{"compound": "trigonal ordered Cd0.5Zn0.5O", "space_group": "P3m1, no. 156", "system": "(11-20) facet, 6.7 Å thin film", "method": "PBEsol0", "calculated E_g (direct) [eV]": 2.981}
{"compound": "trigonal NiCuIn", "space_group": "P3m1, no. 156", "system": "(11-20) facet, 6.3 Å thin film", "method": "DFT-PBE", "remark": "doubtful: it includes the strain energy of another functional's geometry", "surface energy σ [J/m2]": 1.09}
{"compound": "tetragonal ordered Hf0.5Zr0.5N", "space_group": "P4/mmm, no. 123", "system": "(110) facet, 11.3 Å thin film", "method": "rVV10", "DOS near E_F (about ±0.2 eV) [states/eV per atom]": 0.356}
{"compound": "orthorhombic ordered HgS0.25Te0.75", "space_group": "Fmm2, no. 42", "method": "r²SCAN+D3(BJ)", "cell volume per atom [Å³ per atom]": 32.4}
{"compound": "Cu2ClBr", "space_group": "Pmc21", "method": "DFT-PBEsol", "E_f [eV per atom]": -0.37}
{"compound": "monoclinic Sn2Si3CGe4", "space_group": "Cm, no. 8", "method": "DFT-PBE", "unit cell dimension a [Å]": 20.66, "b-axis lattice constant [Å]": 3.903, "cell parameter along the c axis [Å]": 5.588, "crystal density [g/cc]": 4.761, "⟨d_NN⟩ [Å]": 2.293, "angle β between the conventional lattice vectors a and c [degrees]": 105.0}
{"compound": "rhombohedral cesium dichloroiodide", "space_group": "R-3m, no. 166", "system": "(10-10) facet, 7.2 Å thin film", "method": "DFT-PBEsol", "surface energy σ [J/m2]": 0.10}
{"compound": "Tl4Ga4Se2TeS5", "space_group": "Pm", "method": "DFT-PBEsol", "hole conductivity effective mass (directional harmonic mean) [m0]": 0.482}
{"compound": "tetragonal Mn2PdNi", "space_group": "P4/mmm, no. 123", "system": "(110) facet, 4.1 Å thin film", "method": "DFT-PBEsol", "surface energy σ [J/m2]": 1.86}
{"compound": "SrHfO3", "space_group": "Pnma", "system": "neutral O vacancy (site 1 of 2), 40-atom cell", "method": "DFT-r2SCAN", "calculated widest DOS gap near the Fermi level E_F [eV]": 2.962, "calculated HOMO-LUMO energy gap ΔE_HL [eV]": 1.171, "experiment": "SrHfO3 (Pnma): band gap = 6.1 eV (film, spectroscopic ellipsometry)"}
{"compound": "rhombohedral ordered Cd0.75Zn0.25Te0.25S0.75", "space_group": "R3m, no. 160", "method": "DFT-PBEsol", "cell volume per atom [Å³ per atom]": 25.4}
{"compound": "rhombohedral BiSbSeTe2", "space_group": "R3m, no. 160", "method": "PET-OMAD-S+D3(BJ) (machine-learned potential)", "remark": "without LO-TO splitting", "top zone-centre optical mode [cm-1]": 170}
{"compound": "monoclinic LaLu2YO6", "space_group": "Pm, no. 6", "method": "DFT-PBEsol", "G_H [GPa]": 44.61, "Hill Young's modulus E_H [GPa]": 121.3, "highest zone-center phonon frequency of the computed cell [cm-1]": 592.7, "mixing enthalpy with respect to Pm La3YO6 and Pm Lu3YO6 [meV/atom]": 18.63, "Hill-averaged Poisson ratio": 0.359, "longitudinal wave speed c_L in a polycrystal [km/s]": 4.972}
{"compound": "Cs2IBr", "space_group": "P4/mmm", "method": "DFT-PBE", "calculated widest DOS gap near the Fermi level E_F [eV]": 4.114, "calculated HOMO-LUMO energy gap ΔE_HL [eV]": 4.114}
{"compound": "zincblende cadmium telluride", "space_group": "F-43m, no. 216", "system": "(110) facet, 11.7 Å thin film", "method": "revPBE+D3(BJ)", "remark": "doubtful: it includes the strain energy of another functional's geometry", "surface energy σ [J/m2]": 0.43}
{"compound": "tetragonal ordered Sn0.25Si0.25Ge0.5", "space_group": "P-4m2, no. 115", "system": "neutral germanium antisite on the tin site (Ge_Sn), 32-atom supercell, elemental reference states", "method": "r²SCAN+rVV10", "defect formation energy [eV]": -0.13}
{"compound": "L12 yttrium trialuminide", "system": "lead substitutional on aluminum (Pb_Al), 1 in every 24 substituted", "method": "DFT-PBE", "DOS near E_F (about ±0.4 eV) [states/eV per atom]": 0.348}
{"compound": "monoclinic magnesium metagermanate", "space_group": "C2/m, no. 12", "system": "(100) facet, 16.0 Å thin film", "method": "DFT-PBEsol", "electron affinity [eV]": 4.55}
{"compound": "monoclinic NiAl5", "space_group": "C2/m, no. 12", "system": "(100) facet, 6.7 Å thin film", "method": "DFT-PBEsol", "vacuum work function [eV]": 4.14}
{"compound": "monoclinic ordered Mg0.5CdZn0.5CoO3", "space_group": "Cm, no. 8", "method": "PET-OMat-S (machine-learned potential)", "cell volume per atom [Å³ per atom]": 13.7}
{"compound": "SnBi", "space_group": "Imm2", "system": "neutral Bi vacancy, under +2.4% of biaxial strain in the (100) plane, 32-atom cell", "method": "DFT-PBEsol", "DOS near E_F (about ±0.4 eV) [states/eV per atom]": 0.539}
{"compound": "orthorhombic ordered Mg0.25Cd0.25Zn0.5O", "space_group": "Amm2, no. 38", "method": "DFT-PBEsol", "cell volume per atom [Å³ per atom]": 13.4}
{"compound": "rhombohedral ordered Na0.25Li0.75TaO3", "space_group": "R32, no. 155", "method": "DFT-r2SCAN", "electron effective mass m* [m0]": 0.64}
{"compound": "hexagonal ZrNbN2", "space_group": "P-6m2, no. 187", "system": "(11-20) facet, 4.6 Å thin film", "method": "DFT-PBE", "surface energy σ [J/m2]": 2.28}